With PBE, we obtain for L12 GeNi3 a volume of 11.4 Å³/atom. Calculations on MgPtTiO4 in Imma (-1% uniaxial strain along [001]) with PBEsol yield an energy relative to the unstrained cell of 0.404 meV/atom and a uniaxial stress, positive in tension of -0.918 GPa. Calculations on LiScSn in F-43m with PBE yield an elastic constant C44 of 38.81 GPa, a Poisson's ratio (Hill average) of 0.245, a longitudinal speed of sound in a polycrystal of 4.622 km/s, a transverse speed of sound in a polycrystal of 2.684 km/s and an elastic Debye temperature of 320.8 K. Calculations on CHfN2Nb2 in P3m1 with SevenNet-0 (machine-learned potential) yield a bulk modulus of 312 GPa. With PBE+D3(BJ), we obtain for La2S2Se in P-3m1 a calculated smallest direct gap of 1.938 eV. With revPBE, we obtain for C4Si3Sn in Amm2 (+4.5% uniaxial deformation along [001], cell otherwise fixed) a calculated band gap of 0.71 eV. Calculations on RbS2Y in R-3m (+1% biaxial strain parallel to (11-20)) with PBEsol (remark: without LO-TO splitting) yield a highest zone-center phonon frequency of 269 cm-1. With PBEsol, we obtain for GaN3Sr3 in P63/m a lattice constant a of 7.518 Å, a lattice constant c of 5.371 Å, a density of 4.732 g/cm³ and a mean distance to the nearest neighbour of 2.176 Å. Experiment gives it a = 7.584, c = 5.41 Å (hexagonal, 235 K) and a density of 4.616 g/cm³ (hexagonal, 235 K, X-ray density). With PBE+D3(BJ), we obtain for t-Te (-3% axial strain in the [1-100] direction) (remark: doubtful: the gap is so narrow that the bands may be crossed or inverted) a calculated smallest direct gap of 0.031 eV. As measured, unstrained Te (P3121) has a band gap of 0.33 eV (298 K). Calculations on NNb in Fm-3m with r2SCAN yield a volume of 10.7 Å³/atom. In experiments on NNb (Fm-3m), the volume is 10.50 Å³/atom (diffraction). With HSE06@PBE, we obtain for GaAlN2 in P3m1 a calculated band gap of 3.85 eV. Calculations on CoNi3Si8 in P4/mmm (-1% biaxial strain parallel to (001)) with LDA yield a calculated band gap of 0.00 eV.